| crystal | symmetry | system | experiment | theory | remark | result |
|---|---|---|---|---|---|---|
| 4H-SiC | P6_3mc | B incorporated on the Si sublattice (site 2 of 2), 1 out of 16 | - | PBE+D3 | - | substitutional energy 2.39 eV |
| RuPdSi4 | R-3m | neutral Ru vacancy defect, 24-site supercell | - | DFT-r2SCAN | - | average displacement of first-nearest-neighbor atoms away from the defect site -0.183 Å; displacement d_max of the most displaced host atom 1.408 Å |
| (010) monoclinic ZrO2 surface | P2_1/c | d_slab = 10.4 Å | bulk ZrO2 (monoclinic, P21/c): smallest direct gap = 5.3 eV (electron energy loss spectroscopy) | HSE06@PBE | - | computed minimum direct band gap 3.474 eV |
| PdAu | Pm-3m | - | - | EAM (force field) | - | cell volume per atom 16.1 Å³ per atom |
| ordered Cd0.5Zn0.5Cl2 | P2/m | two-dimensional (2D) nanosheet, 1 monolayer | - | PBE0@PBE | - | computed band-gap energy 6.22 eV |
| 3R-GaSe | - | neutral Ga vacancy defect (site 1 of 2), in-plane strain: +2% biaxial, plane: (0001), cell size: 64 atoms, μ_Se at the Se-rich limit | - | r²SCAN+D3(BJ)-ATM | doubtful: it includes the strain energy of another functional's geometry | energy of formation 1.42 eV |
| FeCoNi2B2 | Fmm2 | - | - | PET-OMat-S (machine-learned potential) | - | cell volume per atom 8.7 Å³ per atom |
| ordered LiCl0.75Br0.25 | Cmmm | neutral Br vacancy defect, 32-site supercell | - | DFT-PBE | - | average displacement of first-nearest-neighbor atoms away from the defect site -0.110 Å; displacement d_max of the most displaced host atom 0.142 Å |